How well do first-principles methods describe SrCu2Ge2 (I4/mmm)?

Lattice constant a. In the lab it is 4.28 Å. Calculations give 4.25 Å with r2SCAN meta-GGA and 4.219 Å with DFT (PBEsol).

Lattice constant c. Experiment gives 10.31 Å. Calculations give 10.2 Å with r2SCAN meta-GGA and 10.16 Å with DFT (PBEsol).